Computed values

With r²SCAN+rVV10, we obtain for Sc2InBN4 (Cmmm) an atomic volume of 10.7 A^3/atom.
With PBE+rVV10L, we obtain for Ga3PSb2 (P3m1) (at 3 GPa) an atomic volume of 25.2 A^3/atom.
With r2SCAN, we obtain for the copper zinc lead sulfide Cu2ZnPbS4 (Pmn21) a ΔE_f of -0.47 eV per atom.
Calculations on the barium strontium titanium oxide BaSrTi2O6 (P4/mmm) (uniaxial strain ∥ [100]: +2.4%) with r2SCAN yield a cell length c of 3.922 Å, a density of 5.534 g/cm^3, a mean nearest-neighbour (NN) spacing of 2.139 Å, a minimum first-shell distance around Ba of 2.784 Å, a longest Ba bond length in the first coordination shell of 2.862 Å and a mean ε_trans of -0.514 %.
Calculations on the chromium cobalt arsenide CrCoAs (P4/nmm) (biaxial ε_∥ = +4.5%, (001) plane) with PET-OMat-S (machine-learned potential) yield an atomic volume of 14.0 A^3/atom.
With r2SCAN, we obtain for Sc3Al2N5 (C2/m) (+1.5% biaxial strain in the (100) plane) an atomic volume of 10.5 A^3/atom.
With HSE06@PBE, we obtain for the tungsten molybdenum oxide WMo3O12 (Pm) ((001) plane strained biaxially by +4.5%, remaining dimensions unchanged) a theoretical E_g of 3.56 eV.
With PBEsol+SOC, we obtain for the sodium palladium carbide Na2PdC2 (P-3m1) an electron effective mass of 0.21 mₑ.
Calculations on GeSiN2O (P1) (ordering with P1 symmetry, 52% of pairs unlike) with LDA yield a ΔE_f of -1.40 eV per atom.
With PBEsol, we obtain for Ga3AlPAs3 (R3m) (biaxial ε_∥ = +1%, (0001) plane) an atomic volume of 22.4 A^3/atom.
With PET-OMat-S+D3(BJ) (machine-learned potential), we obtain for the tungsten sulfide WS2 (P63/mmc) ((0001) plane strained biaxially by +3.6%, remaining dimensions unchanged) a strain energy of 37.70 meV/atom and an average in-plane stress (σ_xx + σ_yy)/2 (tensile > 0) of 8.990 GPa.
Calculations on Cs2BiSbO4 (P1) with MACE-MPA-0+D3(BJ) (machine-learned potential) yield an atomic volume of 23.8 A^3/atom.
Calculations on a sheet of GeSe with LDA yield a wavenumber of the lowest-lying optical phonon at the Brillouin zone centre (negative if imaginary) of 194.5 cm-1.
Calculations on the rubidium cadmium antimonide RbCdSb (P4/nmm) ((001) plane strained biaxially by +2.4%, remaining dimensions unchanged) with PBEsol yield a wavenumber of the lowest-lying optical phonon at the Brillouin zone centre (negative if imaginary) of 40.43 cm-1.
Calculations on rutile IrO2 (biaxial ε_∥ = -1.5%, (001) plane) with vdW-DF-C09 yield a mean density of states in a window of roughly ±0.2 eV centred on E_F of 0.456 states/eV per atom, a strain energy of 7.356 meV/atom and an average in-plane stress (σ_xx + σ_yy)/2 (tensile > 0) of -7.734 GPa.
Calculations on the scandium titanium nitride ScTiN2 (P-3m1) with PBEsol yield an atomic volume of 10.1 A^3/atom.
Calculations on BiSb3Se4Te2 (R3m) with PET-OMAD-S+D3(BJ) (machine-learned potential) yield a ΔE_f of -0.25 eV per atom.
Calculations on Li2TaNbO6 (R3) (+2.4% uniaxial strain along [11-20]) with HSE06@PBE yield a theoretical minimum direct band gap of 5.414 eV.
Calculations on intermetallic Li2Ca4HgCd (R-3m) with PBE yield a B_0 of 31 GPa.
With r2SCAN, we obtain for the magnesium oxide MgO (Fm-3m) ((001) plane strained biaxially by -2.4%, remaining dimensions unchanged) a hole conductivity effective mass (directional harmonic mean) of 1.023 mₑ.
With PET-OMAD-S+D3(BJ) (machine-learned potential), we obtain for the sodium iodide NaI (Fm-3m) (biaxial ε_∥ = -1%, (111) plane) an atomic volume of 30.2 A^3/atom. Experimentally, unstrained NaI (Fm-3m) has a volume of 33.90 Å³/atom (diffraction).
Calculations on Ba2ZrTiO6 (P4/mmm) (-1.2% biaxial strain in the (001) plane) with PBE (remark: doubtful: it includes the strain energy of another functional's geometry) yield a strain energy of 14.92 meV/atom.
With PBE, we obtain for alpha-Sn (Fd-3m) an atomic volume of 36.9 A^3/atom. In the lab, it shows a volume of 34.19 Å³/atom (diffraction).
Calculations on intermetallic CoRuTa4 (P4/mmm) with r2SCAN (remark: doubtful: it includes the strain energy of another functional's geometry) yield a ΔE_f of 0.25 eV per atom.
With optB86b-vdW, we obtain for Ni4SiGe (P-6m2) a mean density of states in a window of roughly ±0.2 eV centred on E_F of 0.572 states/eV per atom.
With PBEsol, we obtain for CrWN2 (P-3m1) (-1% uniaxial strain along [0001]) (remark: doubtful) an a-axis lattice constant of 2.780 Å, a cell length c of 5.335 Å, a density of 12.27 g/cm^3, a mean nearest-neighbour (NN) spacing of 2.058 Å, a minimum first-shell distance around W of 2.148 Å and a longest W bond length in the first coordination shell of 2.148 Å.
Calculations on the hafnium zirconium tin oxide HfZrSnO6 (P3m1) with SevenNet-0 (machine-learned potential) yield an atomic volume of 11.3 A^3/atom.
With PBE, we obtain for intermetallic TiNbAl2 (P4/mmm) a c-axis resistivity–mean free path product of 11.30 10⁻¹⁶ Ω m².
With LDA+U, we obtain for the barium iron tantalum oxide Ba2FeTaO6 (P4/mmm) (remark: not the ground state) a total magnetic moment per atom of 0.50 μB/atom.
Calculations on Fe2CoNi2 (I4mm) (-3.6% uniaxial strain along [001]) with PBEsol (remark: doubtful) yield a total magnetic moment per atom of 1.51 μB/atom.
Calculations on the rubidium indium sulfide RbInS2 (I-42d) (at 1.5 GPa) with MACE-MPA-0 (machine-learned potential) yield an atomic volume of 29.8 A^3/atom. In experiments on RbInS2 (C2/c) at ambient pressure, the volume is 29.33 Å³/atom (diffraction).
With EDIP (force field), we obtain for zincblende SiC (biaxial ε_∥ = +1%, (001) plane) an atomic volume of 10.5 A^3/atom. When unstrained SiC (F-43m) is measured, the volume is 10.35 Å³/atom (diffraction).